[GW (G0W0 from r2SCAN)] Ag2SiSeTe2 [Cmc21]: calculated band gap = 1.1 eV
[HSEsol] Bi2Sb2S2Te3Se [Cm]: calculated band gap = 0.7 eV
[HISS] rock salt zinc monoxide, -1.5% strain along [111], no Poisson relaxation: calculated band gap = 3.9 eV [experimental value: unstrained ZnO (hexagonal): band gap = 3.3 eV (298 K, direct, approximate)]
[PBEsol] ScGa2AlN4 (scandium gallium aluminum nitride) [P2/m]: calculated band gap = 1.3 eV
[HSE06] YTlS2 [R-3m]: calculated band gap = 2.1 eV
[PBEsol+SOC] YTa2Ru3 intermetallic [P4/mmm]: calculated band gap = 0.0 eV
[LAK] GaAl2N3 (gallium aluminum nitride) [P4/nmm]: calculated band gap = 3.4 eV [experimental value: GaAl2N3 (alloy, P63mc): band gap = 4.87 eV (film, optical transmittance and reflectance)]
[PBEsol] MgRh2Si (magnesium rhodium silicide) [Fm-3m]: calculated band gap = 0.0 eV